First-principles data

compound & space group & system & method & remark & result & lab value \\
\hline
Pr$_2$SiZn & #123 & - & r²SCAN & doubtful & electronic DOS in a window of about ±0.2 eV centered on the Fermi energy 1.071 states/eV per atom & - \\
WV2S2Se4 & P3m1 & spins ferromagnetic & rev-vdW-DF2 & - & enthalpy of formation -0.78 eV/atom & - \\
GeHfN$_2$O & #107 & - & PBEsol & without LO-TO splitting & top zone-centre optical mode 861 cm^-1 & - \\
CoNi$_4$PdPt$_2$Si$_4$ & #38 & +0.5% biaxial strain in the (001) plane & optB86b-vdW & - & electronic DOS in a window of about ±0.4 eV centered on the Fermi energy 0.372 states/eV per atom & - \\
rhombohedral Sr8AuN4 & R-3m, rhombohedral & +2.4% shear, axes [11-20] and [0001] & PBEsol & - & electronic DOS in a window of about ±0.4 eV centered on the Fermi energy 0.273 states/eV per atom; E$_{strained}$ − E$_{unstrained}$ 0.418 meV atom⁻¹; σ$_{shear}$ 0.203 GPa & - \\
CV$_2$ & #164 & +1% biaxial strain in the (11-20) plane & HSE06 & - & volume per atom 10.6 Å³ per atom & unstrained CV2 (Pbcn): volume = 10.99 Å³/atom (diffraction) \\
Ag$_4$Sc$_5$Zn & #123 & - & r²SCAN & - & unit-cell parameter a 3.380 Å; lattice parameter c 17.18 Å; mass density 6.105 g/cm^3; nearest-neighbor distance averaged over all atoms 2.934 Å & - \\
B2 MnPd & #221 & -2.4% biaxial strain in the (001) plane & OFR2 & not the ground state & volume per atom 14.7 Å³ per atom & unstrained MnPd (Pm-3m): volume = 15.63 Å³/atom (diffraction) \\